First-principles data

Co<sub>2</sub>WReO<sub>8</sub> (P2) by DFT-PBE -> magnetization M 0.42 μB/atom
Na<sub>5</sub>AuO<sub>2</sub>S (P4/mmm) by PBE0@PBE -> calculated electronic band gap 4.06 eV
ordered WSe<sub>1.5</sub>S<sub>0.5</sub> (Cm) by PBE+D3(BJ) -> shortest Se–X distance (X in the first shell) 2.529 Å, largest Se–ligand distance in the first coordination shell 2.543 Å
Ag2CuClBr2 (P3m1) by DFT-PBE -> cell length a 3.934 Å, c-axis length 9.901 Å, mass per unit volume 5.939 g/cm^3, ⟨d<sub>NN</sub>⟩ 2.766 Å
Sb<sub>2</sub>FeAlO<sub>6</sub> (C2/m) by WC (remark: doubtful: it includes the strain energy of another functional's geometry) -> enthalpy of formation -1.65 eV per atom
KYHf<sub>2</sub>O<sub>6</sub> (P4/mmm) by DFT-r2SCAN -> enthalpy of formation -3.53 eV per atom
SrSi<sub>2</sub> (P-3m1) by DFT-PBEsol (remark: without LO-TO splitting) -> top zone-centre optical mode 416 1/cm
KBiZr2O6 (I-42m), at 4.5 GPa by HSE06@PBE -> calculated E<sub>g</sub>^dir 3.736 eV
KBiTe<sub>2</sub> (R-3m) by SevenNet-0 (machine-learned potential) -> modulus of rigidity (Hill average) 11.00 GPa, E<sub>VRH</sub> 28.70 GPa, C<sub>11</sub> 41.27 GPa, C<sub>12</sub> 15.63 GPa, C<sub>13</sub> 18.01 GPa, C<sub>33</sub> 34.62 GPa
ordered Si<sub>0.5</sub>Ge<sub>0.5</sub> (Amm2), (100) biaxial strain, ε = -1.2% by Tersoff (force field) -> energy difference ΔE with respect to the unstrained lattice 3.730 meV/atom, average of the two in-plane principal stresses (tension taken as positive) -2.390 GPa
rhombohedral Sb2Se3 (R-3m) by PET-MAD-S 1.6+D3(BJ) (machine-learned potential) -> volume 27.1 A^3/atom [measured: Sb2Se3 (Pnma): volume = 27.09 Å³/atom (diffraction)]
GaN (P-6m2) by rev-vdW-DF2 -> compression modulus 89 GPa [measured: GaN (4-coordinated): bulk modulus = 189 GPa]
TaNi<sub>6</sub>Ge<sub>3</sub>Si<sub>3</sub> (P-6m2) by DFT-PBEsol -> enthalpy of formation -0.43 eV per atom
ZnGeN<sub>2</sub> (P3m1), uniaxial strain ε = +1.6% along [11-20] by DFT-PBE -> average lateral strain -0.386 %
calcite-type FeCO<sub>3</sub>, (0001) biaxial strain, ε = +1.6% by SevenNet-l3i5 (machine-learned potential) -> energy difference ΔE with respect to the unstrained lattice 3.570 meV/atom, average of the two in-plane principal stresses (tension taken as positive) 3.478 GPa
SrBaRu2O6 (Fm-3m), -1.5% biaxial strain in the (001) plane by AM05 (remark: doubtful) -> max. atomic spin moment m<sub>s</sub> 1.018 μB